Computed values

Compound  Space group  System  Theory  Remark  Result  measured
Co1 Fe2 Pd1  P4/mmm  (001) in-plane biaxial strain of -1%  GGA-PBEsol  -  cell length a 2.675 Å; unit-cell edge length c 6.776 Å; theoretical density 9.490 g/cm3; mean distance to the closest neighbouring atom 2.486 Å; min. Co–1NN distance 2.429 Å; longest Co bond length in the first coordination shell 2.675 Å  -
Al1 In1 Mg1 O4  Imma  (001) in-plane biaxial strain of -2.25%  r²SCAN  -  cell length a 5.788 Å; unit-cell parameter b 5.989 Å; unit-cell edge length c 8.785 Å; theoretical density 5.020 g/cm3; mean distance to the closest neighbouring atom 1.967 Å; min. Al–1NN distance 1.927 Å  -
Al1 Ga1 O3  R3c  (112̄0) in-plane biaxial strain of -2%  GGA-PBEsol  -  cell length a 4.834 Å; unit-cell edge length c 12.94 Å; theoretical density 5.415 g/cm3; mean distance to the closest neighbouring atom 1.865 Å; min. Ga–1NN distance 1.889 Å; longest Ga bond length in the first coordination shell 2.107 Å  -
Cs1 In1 O2  P6₃/mmc  -  GGA-PBEsol  -  cell length a 3.416 Å; unit-cell edge length c 13.22 Å; theoretical density 6.950 g/cm3; mean distance to the closest neighbouring atom 2.433 Å  -
HfTaN2  Amm2  +1% uniaxial strain along [001]  GGA-PBEsol  -  cell length a 5.468 Å; unit-cell parameter b 9.061 Å; unit-cell edge length c 5.299 Å; theoretical density 14.70 g/cm3; mean distance to the closest neighbouring atom 2.201 Å; min. Hf–1NN distance 2.219 Å  -
B4 Mn4 Tm1  P4₂/n  -  GGA-PBE  -  cell length a 6.986 Å; unit-cell edge length c 3.926 Å  -
Ag5 Cu1 Sn2  P2₁/m  -  GGA-PBEsol  -  cell length a 7.751 Å; unit-cell parameter b 4.682 Å; unit-cell edge length c 7.793 Å; theoretical density 9.980 g/cm3; mean distance to the closest neighbouring atom 2.846 Å; conventional unit-cell parameter β 98.55 degrees  -
Ga2 N1 P1  P3m1  (0001) in-plane biaxial strain of -2.4%  GGA-PBEsol  -  cell length a 3.419 Å; unit-cell edge length c 5.908 Å; theoretical density 5.122 g/cm3; mean distance to the closest neighbouring atom 2.047 Å; min. P–1NN distance 2.233 Å; longest P bond length in the first coordination shell 2.352 Å  -
Mo3 Se7 Te1 W1  P3m1  -  PBE+D3(BJ)  -  cell length a 3.305 Å; unit-cell edge length c 25.76 Å; theoretical density 7.850 g/cm3; mean distance to the closest neighbouring atom 2.547 Å  -
Al2 O6 Pb1 Sr1  P4/mmm  at 1.5 GPa  r²SCAN  -  cell length a 3.777 Å; unit-cell edge length c 7.455 Å; theoretical density 6.945 g/cm3; mean distance to the closest neighbouring atom 2.028 Å  -
Ga1 La2 O6 Ti1  P4/mmm  -  GGA-PBEsol  -  cell length a 3.887 Å; unit-cell edge length c 7.793 Å; theoretical density 6.930 g/cm3; mean distance to the closest neighbouring atom 2.096 Å; min. Ti–1NN distance 1.943 Å; longest Ti bond length in the first coordination shell 1.969 Å  -
B2 Sc1 Ta1  Pmn2₁  (010) in-plane biaxial strain of +1.5%  GGA-PBEsol  -  cell length a 3.182 Å; unit-cell parameter b 6.381 Å; unit-cell edge length c 4.774 Å; theoretical density 8.480 g/cm3; mean distance to the closest neighbouring atom 2.154 Å; min. Ta–1NN distance 2.380 Å  -
S1 Se7 Sn2 W2  P3m1  -  rev-vdW-DF2  -  cell length a 3.501 Å; unit-cell edge length c 25.41 Å; theoretical density 7.325 g/cm3; mean distance to the closest neighbouring atom 2.635 Å  -
Cr1 I1 P1  P6̄m2  -  rev-vdW-DF2  -  cell length a 3.663 Å; unit-cell edge length c 12.45 Å; theoretical density 4.820 g/cm3; mean distance to the closest neighbouring atom 2.530 Å  -
Zn4ZrP2As2  P4/mmm  -1% biaxial strain in the (001) plane  GGA-PBEsol  -  cell length a 3.859 Å; unit-cell edge length c 11.44 Å; theoretical density 5.502 g/cm3; mean distance to the closest neighbouring atom 2.448 Å; min. Zn–1NN distance 2.343 Å; longest Zn bond length in the first coordination shell 2.729 Å  -
Sn2CSe6  C222  at 1.5 GPa  GGA-PBE  -  cell length a 6.301 Å; unit-cell parameter b 12.98 Å; unit-cell edge length c 7.251 Å; theoretical density 4.051 g/cm3; mean distance to the closest neighbouring atom 2.253 Å; min. C–1NN distance 1.995 Å  -
Gd1 O2  Fm3̄m  at 4 GPa  GGA-PBEsol  -  cell length a 5.335 Å; theoretical density 8.278 g/cm3; mean distance to the closest neighbouring atom 2.310 Å; average distance from the Gd site to its 8 nearest neighbors 2.310 Å  -
Ge1 Li2 O6 W1  P4/m  -  GGA-PBEsol  -  cell length a 5.162 Å; unit-cell edge length c 3.787 Å; theoretical density 6.028 g/cm3; mean distance to the closest neighbouring atom 1.976 Å  -
cubic rubidium lead bromide  Pm3̄m  at 2 GPa  GGA-PBE  -  cell length a 5.813 Å; theoretical density 4.501 g/cm3; mean distance to the closest neighbouring atom 3.147 Å; min. Rb–1NN distance 4.110 Å; longest Rb bond length in the first coordination shell 4.110 Å; ΔV/V -8.348 %  -
TaW3Ag  Cm  +2% uniaxial strain along [001]  r²SCAN  -  cell length a 13.28 Å; unit-cell parameter b 4.565 Å; unit-cell edge length c 2.771 Å; theoretical density 16.76 g/cm3; mean distance to the closest neighbouring atom 2.731 Å; min. Ag–1NN distance 2.771 Å  -
Nb1 O5 Ta1  Pmn2₁  (001) in-plane biaxial strain of -1.5%  GGA-PBEsol  -  cell length a 3.776 Å; unit-cell parameter b 3.842 Å; unit-cell edge length c 13.12 Å; theoretical density 6.173 g/cm3; mean distance to the closest neighbouring atom 1.893 Å; min. O–1NN distance 1.825 Å  -
Hf1 O6 Sr2 Zr1  P4/mbm  (001) in-plane biaxial strain of +1.2%  GGA-PBE  -  cell length a 5.866 Å; unit-cell edge length c 8.315 Å; theoretical density 6.278 g/cm3; mean distance to the closest neighbouring atom 2.205 Å; min. Hf–1NN distance 2.068 Å; longest Hf bond length in the first coordination shell 2.110 Å  -
rutile hafnium oxide  -  (001) in-plane biaxial strain of +0.8%  GGA-PBEsol  -  cell length a 4.849 Å; unit-cell edge length c 3.182 Å; theoretical density 9.341 g/cm3; mean distance to the closest neighbouring atom 2.079 Å; min. O–1NN distance 2.079 Å; longest O bond length in the first coordination shell 2.091 Å  unstrained HfO2 (phase not stated): density 10.2 g/cm³
iridium oxide  Pa3̄  -  r²SCAN  -  cell length a 4.902 Å; theoretical density 12.64 g/cm3; mean distance to the closest neighbouring atom 2.006 Å; d_min(Ir–any atom) 2.006 Å  IrO2 (tetragonal, P42/mnm): density 11.66 g/cm³
LiPtF6  R-3  -1% uniaxial strain along [0001]  GGA-PBE  -  cell length a 5.200 Å; unit-cell edge length c 13.54 Å; theoretical density 4.965 g/cm3; mean distance to the closest neighbouring atom 1.938 Å; min. Li–1NN distance 2.041 Å; longest Li bond length in the first coordination shell 2.041 Å  unstrained LiPtF6 (R-3): a = 5.027, c = 13.656 Å (299 K, synchrotron powder XRD)
Ge1 Si3 Ti3 V1  Pm  (010) in-plane biaxial strain of +2%  GGA-PBEsol  -  cell length a 4.375 Å; unit-cell parameter b 3.463 Å; unit-cell edge length c 7.632 Å; theoretical density 5.054 g/cm3; mean distance to the closest neighbouring atom 2.552 Å; min. V–1NN distance 2.476 Å  -
Mg3CO  Cmme  -  GGA-PBE  -  cell length a 7.305 Å; unit-cell parameter b 7.504 Å; unit-cell edge length c 5.174 Å; theoretical density 2.364 g/cm3; mean distance to the closest neighbouring atom 2.188 Å; min. O–1NN distance 2.282 Å  -
Ga3 In1 Sb4  P3m1  (0001) in-plane biaxial strain of -3%  GGA-PBEsol  -  cell length a 4.251 Å; unit-cell edge length c 14.67 Å; theoretical density 5.868 g/cm3; mean distance to the closest neighbouring atom 2.635 Å; min. Ga–1NN distance 2.619 Å; longest Ga bond length in the first coordination shell 2.650 Å  -
O2 Se1 Sn1 Ti1  Pmm2  -  DFT-LDA  doubtful  cell length a 3.683 Å; unit-cell edge length c 4.390 Å; mean distance to the closest neighbouring atom 2.114 Å  -
Ni1 Si2 Ti1  Pmn2₁  (001) in-plane biaxial strain of -0.8%  GGA-PBEsol  -  cell length a 3.754 Å; unit-cell parameter b 5.390 Å; unit-cell edge length c 4.968 Å; theoretical density 5.377 g/cm3; mean distance to the closest neighbouring atom 2.390 Å; min. Ni–1NN distance 2.328 Å  -
As1 Ga3 P2  P3m1  (0001) in-plane biaxial strain of -1.6%  GGA-PBEsol  -  cell length a 3.834 Å; unit-cell edge length c 9.614 Å; theoretical density 4.694 g/cm3; mean distance to the closest neighbouring atom 2.355 Å; min. P–1NN distance 2.346 Å; longest P bond length in the first coordination shell 2.355 Å  -
Ir2CrO6  P42/mnm  -  PBE+U  -  cell length a 4.549 Å; unit-cell edge length c 9.386 Å  -